SevenNet-l3i5 (machine-learned potential) gives orthorhombic Cu2GeS2Te in Imm2, orthorhombic a lowest zone-centre optic mode frequency (negative when imaginary) of 64.10 cm-1.
HSEsol predicts that hexagonal Ti (titanium) in P6/mmm, hexagonal ([0001] axis strained uniaxially by -0.75%) (remark: without LO-TO splitting) has a highest-frequency Γ mode without LO–TO splitting of 258 cm-1.
B1WC predicts that rhombohedral SrThBr6 in R-3, rhombohedral has a theoretical lowest direct bandgap of 5.489 eV.
PBEsol gives tetragonal LaTeF in P4/nmm, tetragonal a second-order elastic constant C13 of 58.92 GPa, a second-order elastic constant C33 of 98.52 GPa, a second-order elastic constant C44 of 45.61 GPa, a Poisson's ratio νH in the Hill approximation of 0.284, a polycrystalline longitudinal sound velocity of 4.264 km s⁻¹ and a transverse elastic wave velocity in the polycrystal of 2.341 km s⁻¹.
PBEsol predicts that monoclinic Cd3Al3Bi3SeS2 in Cm, monoclinic (keeping the Cd3Ga3Bi3SeS2 lattice) (remark: without LO-TO splitting) has a highest-frequency Γ mode without LO–TO splitting of 386 cm-1.
optPBE-vdW gives rhombohedral ordered Mg0.4Hg0.2Zn0.4O in R3m, rhombohedral (at a pressure of 6 GPa) a V/N of 13 Å^3/atom.
r²SCAN+D3(BJ)-ATM gives cubic FrCsAgGaF6 in F-43m, cubic a V/N of 17 Å^3/atom.
MACE-MPA-0 (machine-learned potential) gives tetragonal CoAg5 in P4/mmm, tetragonal an enthalpy of formation of 0.2 eV atom⁻¹.
DD-r²SCANH gives tetragonal BSi2P in I-42d, tetragonal (at a pressure of 8 GPa) a theoretical bandgap energy of 0.9 eV.
r²SCAN+D3(BJ) gives rhombohedral Sb2S2Se in R-3m, rhombohedral ((0001) biaxial strain, ε∥ = -2.25%, ε⊥ = 0) (remark: doubtful) a strain energy Es of 10.41 meV atom⁻¹.
HSEsol gives elemental silicon-III (biaxial ε∥ = -0.5%, (111) plane) a strain energy Es of 0.654 meV atom⁻¹ and a direction-averaged in-plane stress σip (positive for tension) of -1.081 GPa.
MACE-MPA-0 (machine-learned potential) predicts that Sc2FePd in P4/mmm has a second-order elastic constant C44 of 44.83 GPa, a Poisson's ratio νH in the Hill approximation of 0.314, a polycrystalline longitudinal sound velocity of 5.274 km s⁻¹, a transverse elastic wave velocity in the polycrystal of 2.746 km s⁻¹ and a Debye temperature derived from elastic moduli of 359.2 K.
HSE06+BSE predicts that hexagonal CsCaCO3F in P-6m2, hexagonal has an Eb^exc of the direct-exciton ground state of 1.855 eV and a refractive index at 589 nm including excitonic effects of 1.726.
PET-OMat-S+D3(BJ) (machine-learned potential) predicts that monoclinic WMo2S4Te2 in Cm, monoclinic has an incompressibility of 60 GPa.
PBEsol predicts that B2 VRu has a V/N of 13 Å^3/atom. Experiment gives VRu (Pm-3m) a volume of 13.50 Å³/atom (diffraction).
MS-B86bl gives orthorhombic NbAu in Pmma, orthorhombic (keeping the NbPt lattice) (remark: doubtful) a mean Fermi velocity ⟨vF⟩ of 4.440 10⁵ m/s.
DD-r²SCANH+SOC predicts that Cs2SnP2 in Ibam has a theoretical lowest direct bandgap of 2.947 eV.
r2SCAN predicts that tetragonal Rb2NbSeCl5 in I4mm, tetragonal has a unit-cell parameter a of 7.156 Å, a lattice parameter c of 10.34 Å, a crystallographic density Dx of 3.261 g/cc, a mean nearest-neighbour distance of 2.676 Å and an average nearest-neighbor distance for chlorine atoms of 2.455 Å.
PBEsol predicts that cubic Cs2NaMoF6 in Fm-3m, cubic has a max. atomic spin moment ms of 1.899 Bohr magnetons.
optB88-vdW gives orthorhombic TiMoSi in Fmmm, orthorhombic an average DOS within approximately ±0.2 eV of the Fermi level of 0.864 states/eV per atom.
LDA gives tetragonal NbW2Mo5 in I4/mmm, tetragonal (remark: doubtful: it includes the strain energy of another functional's geometry) an enthalpy of formation of 0.0 eV atom⁻¹.
HISS predicts that L12 Ni3Sn ([001] axis strained uniaxially by -0.8%) has a theoretical bandgap energy of 0.0 eV. When unstrained Ni3Sn (P63/mmc) is measured, the band gap is 0 eV (a metal, no gap).
r²SCAN+D3(BJ)-ATM predicts that trigonal GeGaSbS in P3m1, trigonal has a V/N of 26 Å^3/atom.
LAK predicts that monoclinic CoAlSi in P2_1/m, monoclinic (at a pressure of 3 GPa) has an average DOS within approximately ±0.2 eV of the Fermi level of 0.440 states/eV per atom.
AM05 predicts that hexagonal AuRh3 in P-6m2, hexagonal has a V/N of 14 Å^3/atom.
mBEEF gives cubic Sr2ScRuO6 in Fm-3m, cubic (remark: not the ground state) an enthalpy of formation of -2.8 eV atom⁻¹.
r²SCAN+D4 gives triclinic Bi2Sb4O8Se in P-1, triclinic a hole effective mass mh* harmonically averaged over directions of 1.095 m0.
r²SCAN+D3(BJ) predicts that cubic Au3As in Pm-3m, cubic (remark: doubtful) has an average high-frequency dielectric constant of 15.43 and a directionally averaged long-wavelength refractive index of 3.928.
HSE06 predicts that monoclinic BaSrBi2O2Se3 in Cm, monoclinic (remark: without LO-TO splitting) has a highest-frequency Γ mode without LO–TO splitting of 560 cm-1.
HSE06 predicts that rhombohedral ScAuO2 in R-3m, rhombohedral (biaxial ε∥ = +2%, (0001) plane) has a theoretical lowest direct bandgap of 3.099 eV.
PBEsol predicts that trigonal Rb2O (dirubidium oxide) in P-3m1, trigonal has a crystallographic density Dx of 3.119 g/cc, a mean nearest-neighbour distance of 2.729 Å, a unit-cell parameter a of 4.155 Å and a minimum nearest-neighbour distance for Rb of 2.729 Å. As measured, Rb2O (Fm-3m) has a density of 4 g/cm³.
HSE06 gives rhombohedral ordered AlSb0.75As0.25 in R-3m, rhombohedral (at a pressure of 3 GPa) a theoretical bandgap energy of 0.0 eV.